Calculated properties

Q: What does DFT (PBEsol) give for Co13Sn3 (Pm-3m)?
A: The ΔH_f is 0.11 eV/atom.

Q: What does r2SCAN+D3(BJ) give for MgSn₂ZnO₄ (Imm2)?
A: The ΔH_f is -1.64 eV/atom.

Q: What does PET-MAD-S 1.6 (machine-learned potential) give for NbRuSi (P6̄2m)?
A: The ΔH_f is -0.71 eV/atom.

Task: estimate the vdW-DF-cx result for Ir₃Se₄ (R3̄m) (remark: doubtful: it includes the strain energy of another functional's geometry).
Answer: ΔH_f 0.14 eV/atom

Task: estimate the AM05 result for SrPb₅Te₆ (C2/m) (remark: doubtful: it includes the strain energy of another functional's geometry).
Answer: ΔH_f -0.63 eV/atom

Task: estimate the PET-OMAD-S (machine-learned potential) result for ordered Hf₀.₇₅Zr₀.₂₅Ru (C2/m).
Answer: ΔH_f -0.74 eV/atom

Q: What does PET-OMAD-S (machine-learned potential) give for KSb (P21/c)?
A: The ΔH_f is -0.42 eV/atom.
When it is measured, the formation enthalpy is -82.42 kJ/mol (298.15 K, National Bureau of Standards selected value).

Q: What does MS2 give for AgPS₂ (P4mm)?
A: The ΔH_f is 0.07 eV/atom.

Task: estimate the DFT (PBEsol) result for Ni₂Pd₄Cu₃Al₃ (P3m1).
Answer: ΔH_f -0.44 eV/atom

Task: estimate the r2SCAN meta-GGA result for AlTiPt₆ (P4/mmm).
Answer: ΔH_f -0.86 eV/atom

Q: What does DFT (PBEsol) give for HfPt₆Ge₆ (P6/mmm)?
A: The ΔH_f is -0.27 eV/atom.

Task: estimate the r2SCAN+rVV10 result for Mg₄Rh₈Al₃Si (Pm3̄m).
Answer: ΔH_f -0.88 eV/atom

Task: estimate the PET-OMat-S (machine-learned potential) result for Al6Pd5Ni (Immm).
Answer: ΔH_f -0.82 eV/atom

Q: What does rVV10 give for MoReS4 (Pmmn)?
A: The ΔH_f is -0.68 eV/atom.

Task: estimate the MACE-MPA-0 (machine-learned potential) result for Zr₆Zn₇ (R3̄m).
Answer: ΔH_f -0.26 eV/atom

Task: estimate the HSE06 hybrid DFT result for BaPd₄O₈ (R3̄m) (remark: doubtful: it includes the strain energy of another functional's geometry).
Answer: ΔH_f -0.61 eV/atom

Q: What does r2SCAN meta-GGA give for Y₃Si (R3̄m)?
A: The ΔH_f is -0.18 eV/atom.

Q: What does DFT-LDA give for Ti₆CoNi (P6̄m2) (remark: doubtful: it includes the strain energy of another functional's geometry)?
A: The ΔH_f is 0.00 eV/atom.

Task: estimate the MS2 result for BaCuTe₂ (P4/nmm) (remark: doubtful: it includes the strain energy of another functional's geometry).
Answer: ΔH_f -0.97 eV/atom

Task: estimate the HSE06 hybrid DFT result for Na2BrI (R-3m).
Answer: ΔH_f -1.60 eV/atom

Q: What does SCAN give for TaRh (R3̄m) (remark: doubtful: it includes the strain energy of another functional's geometry)?
A: The ΔH_f is -0.22 eV/atom.

Task: estimate the DFT (PBEsol) result for SrCa₂Te₃ (P3̄m1).
Answer: ΔH_f -1.68 eV/atom

Task: estimate the rSCAN result for HfMnC (P6̄2m) (remark: doubtful: it includes the strain energy of another functional's geometry).
Answer: ΔH_f -0.33 eV/atom

Q: What does rev-vdW-DF2 give for Ca₂TaIr₄Si₃ (P4̄m2)?
A: The ΔH_f is -0.77 eV/atom.

Task: estimate the rev-vdW-DF2 result for ordered SnS₀.₇₅Se₀.₂₅ (Pmm2).
Answer: ΔH_f -0.55 eV/atom

Task: estimate the DFT (PBEsol) result for Ba₂SrPbS₄ (P2/m).
Answer: ΔH_f -1.75 eV/atom

Q: What does BLYP give for CdMoN₂ (P6₃mc)?
A: The ΔH_f is -0.30 eV/atom.

Q: What does PET-OMat-S (machine-learned potential) give for Si₃Sb₄ (P4̄3m)?
A: The ΔH_f is 0.21 eV/atom.

Q: What does MS2 give for KAuC₂N₂ (R3̄m) (remark: doubtful: it includes the strain energy of another functional's geometry)?
A: The ΔH_f is 0.02 eV/atom.

Q: What does rev-vdW-DF2 give for Hf₂ZrSe₄Te₂ (C2/m)?
A: The ΔH_f is -1.18 eV/atom.

Task: estimate the DFT (PBEsol) result for BaNbB₄ (P6/mmm).
Answer: ΔH_f -0.38 eV/atom

Task: estimate the MS-PBEl result for Sc₃MnPd₄ (P4/mmm) (remark: doubtful: it includes the strain energy of another functional's geometry).
Answer: ΔH_f -0.62 eV/atom